Computed values

When Cr7C3 (space group Pnma) is calculated with B3LYP, the calculated least direct gap is 0.67 eV.

We ran evGW0 on rock-salt PbSe (space group Fm$\bar{3}$m) (on the r2SCAN+rVV10 structure) and found that its calculated least direct gap is 0.93 eV. In the lab, PbSe (Fm-3m) shows a smallest direct gap of 0.29 eV (rocksalt, 300 K, direct).

When Nd4InSbS9 (space group P4_32_12) is calculated with r²SCAN0 (remark: 4f levels left out), the calculated least direct gap is 4.08 eV.

We ran HSEsol on Li2In2SiSe6 (space group Cc) and found that its calculated least direct gap is 2.43 eV. In experiments on Li2In2SiSe6 (Cc), the band gap is 2.54 eV (powder).

When Li2O (space group Fm-3m) is calculated with vdW-DF-cx, the calculated least direct gap is 5.26 eV.

We ran B3LYP on Cs$_{2}$CO$_{3}$ (space group P2$_{1}$/c) (remark: it relaxed far from the starting structure) and found that its calculated least direct gap is 4.84 eV.

We ran B3LYP on Hg$_{3}$Cs$_{2}$I$_{8}$ (space group Cm) (on the r2SCAN+rVV10 structure) (remark: it relaxed far from the starting structure) and found that its calculated least direct gap is 2.89 eV.

When orthorhombic perovskite PbSrO$_{3}$ (on the r2SCAN structure) is calculated with B3LYP, the calculated least direct gap is 1.73 eV. When it is measured, the band gap is 1.76 eV (optical).

When CsGdHgSe3 (space group Cmcm) (on the r2SCAN+rVV10 structure) is calculated with B3LYP, the calculated least direct gap is 2.67 eV. Experimentally, CsGdHgSe3 (Cmcm) has a band gap of 2.53 eV (orthorhombic, single crystal, (001) face).

When orthorhombic HfSrO$_{3}$ (space group Pnma) is calculated with HSE06, corrected for spin-orbit coupling, the calculated least direct gap is 5.76 eV. Measurements on HfSrO3 (Pnma) find a band gap of 6.1 eV (film, spectroscopic ellipsometry).

We ran DFT (LDA) on Ti$_{3}$O$_{7}$H$_{2}$ (space group C2/m) and found that its calculated least direct gap is 3.16 eV. When Ti3O7H2 (layered trititanate, C2/m) is measured, the band gap is 3.65 eV (nanostructure, UV-vis diffuse reflectance).

When Ag$_{5}$CsTe$_{3}$ (space group P4$_{2}$/mnm) is calculated with r²SCAN0, the calculated least direct gap is 1.55 eV.